Computed values

We ran optB86b-vdW on ZnAl7 in P4/mmm and found that its density of electronic states g(E) within roughly 0.2 eV on either side of the Fermi level is 0.392 states/eV per atom.

We ran rSCAN on TiRuPt2Si8 in P2/m (at p = 4 GPa) and found that its density of electronic states g(E) within roughly 0.4 eV on either side of the Fermi level is 0.333 states/eV per atom.

When SnZnO2 in P3m1 is calculated with RPBE+U, the electron band mass is 0.63 m_0.

We ran DFT (PBE) on Sr2PbSnO6 in C2/m (under biaxial strain of +4.5% in the (001) plane) and found that its E_strained − E_unstrained is 31.99 meV atom⁻¹ and its avg. in-plane stress (+ = tension) is 7.569 GPa.

We ran PBE+D3(BJ) on Al3P2As in I-4m2 and found that its computed band gap is 1.46 eV.

When ZrTaSi2 in Pmm2 is calculated with PET-OMAD-S (machine-learned potential) (remark: doubtful: it relaxed to a cell whose proportions differ from the given one's by over 8%), the bulk elastic modulus is 142 GPa.

When Mo2Se3Te in Pmm2 (under biaxial strain of -2.25% in the (010) plane) is calculated with PBE+D3(BJ), the hole effective mass (harmonic mean over directions) is 0.633 m_0, the E_strained − E_unstrained is 14.14 meV atom⁻¹ and the avg. in-plane stress (+ = tension) is -4.877 GPa.

We ran DFT (PBE) on Al3FeCo2Ni2 in I4mm (-0.8% [100] uniaxial strain) and found that its total magnetic moment per atom is 0.65 μB/atom.

We ran GFN1-xTB (tight binding) on Si7Ge4Sn3 in Cm (remark: without LO-TO splitting) and found that its highest-frequency Γ mode without LO–TO splitting is 467 cm⁻¹.

When LiCuO in I4/mmm is calculated with rigid-ion Morse (force field), the V/N is 11.8 A^3/atom. Experiment gives LiCuO (I4/mmm) a volume of 11.50 Å³/atom (diffraction).

We ran DFT (PBE) on BST 50/50 in P4/mmm and found that its V/N is 12.7 A^3/atom.

We ran GLLB-SC on PbZrO2Se in P4/mmm (at p = 5 GPa) and found that its electron band mass is 0.15 m_0.

When Li2TaNbO6 in R3 (under biaxial strain of +1.6% in the (0001) plane) is calculated with DFT (r2SCAN), the computed band gap is 3.99 eV.

When In2CO in P-6m2 is calculated with DFT (PBEsol), the C33 is 212.4 GPa, the C44 is 65.84 GPa, the Voigt-Reuss-Hill Poisson ratio ν_VRH is 0.343, the isotropic aggregate VP is 5.092 km s⁻¹, the polycrystalline transverse sound velocity is 2.489 km s⁻¹ and the Debye temperature derived from elastic moduli is 332.6 K.

We ran DFT-LDA on CuAu-ordered Ga2PAs and found that its total energy with respect to the R3m-ordered phase is -1.680 meV atom⁻¹.

We ran PET-OMAD-S (machine-learned potential) on SiGe in P63mc and found that its lowest optical phonon frequency at Γ (imaginary shown as negative) is 50.46 cm⁻¹.

When KInS2 in R-3m (+1.5% equibiaxial strain in (0001), other strain components zero) is calculated with DFT (PBE), the hole effective mass (harmonic mean over directions) is 0.707 m_0.

When Ga6SeS5 in Cm is calculated with SevenNet-l3i5+D3(BJ) (machine-learned potential), the Voigt–Reuss–Hill shear modulus is 14.19 GPa and the aggregate Young's modulus Y (VRH) is 37.92 GPa.

When Hf2ZrNbN4 in Pmm2 is calculated with DFT (r2SCAN), the density of electronic states g(E) within roughly 0.2 eV on either side of the Fermi level is 0.317 states/eV per atom.

We ran PBE+D3(BJ) on TaSnS4 in P2/m and found that its a is 5.633 angstrom, its lattice parameter b is 3.513 angstrom, its lattice parameter c is 6.466 angstrom, its ρ_calc is 5.553 g/cm³, its average nearest-neighbor distance is 2.487 angstrom and its conventional-cell β is 90.96 deg.

When HfZrN2 in P4/mmm (-2% [100] uniaxial strain) is calculated with LAK, the density of electronic states g(E) within roughly 0.2 eV on either side of the Fermi level is 0.304 states/eV per atom, the average electron speed at the Fermi level is 10.21 10⁵ m/s, the E_strained − E_unstrained is 5.513 meV atom⁻¹ and the σ_uniaxial (tensile > 0) is -7.209 GPa.

We ran DFT (r2SCAN) on Ga4PAs2Sb in P3m1 and found that its V/N is 23.6 A^3/atom.

When Bi6TeSe5 in P3m1 is calculated with PBE+D3(BJ), the V/N is 29.8 A^3/atom.

When YScV2Si4S4 in I4mm (+2.4% equibiaxial strain in (001), other strain components zero) is calculated with RPBE, the computed band gap is 0.00 eV.

We ran DFT (PBEsol) on Heusler FeCo2In in Fm-3m (under biaxial strain of +1.5% in the (001) plane) and found that its total magnetic moment per atom is 1.27 μB/atom.

We ran MACE-MPA-0+D3(BJ) (machine-learned potential) on magnesium metatitanate in C2/m (under biaxial strain of +1.5% in the (001) plane) and found that its V/N is 10.8 A^3/atom. Measurements on unstrained MgTiO3 (R-3) find a volume of 10.25 Å³/atom (diffraction).

When Pd2Se3S in P21 (+1% [010] uniaxial strain, lateral dimensions fixed) is calculated with rev-vdW-DF2, the average nearest-neighbor distance is 2.362 angstrom, the minimum first-shell distance around S is 2.284 angstrom and the first-shell S bond distance (max.) is 2.388 angstrom.

When WReS3Te in P3m1 is calculated with DFT-LDA, the density of electronic states g(E) within roughly 0.2 eV on either side of the Fermi level is 0.498 states/eV per atom and the largest atomic spin magnetic moment is 0.000 μB.

We ran DFT (PBE) on Mn3AuZn2 in P-3m1 and found that its total magnetic moment per atom is 1.75 μB/atom.

We ran PET-OMat-S (machine-learned potential) on K2TaNbO6 in Fm-3m (under biaxial strain of -2.4% in the (001) plane) and found that its E_strained − E_unstrained is 22.27 meV atom⁻¹ and its avg. in-plane stress (+ = tension) is -11.95 GPa.

We ran WC on MnCoNi in P3m1 (+1.5% biaxial strain in the (0001) plane) (remark: doubtful) and found that its total magnetic moment per atom is 0.34 μB/atom.

When Pd7Ga3 in C2/m (-2% biaxial strain in the (001) plane) is calculated with PET-OMAD-S (machine-learned potential), the E_strained − E_unstrained is 9.777 meV atom⁻¹ and the avg. in-plane stress (+ = tension) is -5.559 GPa.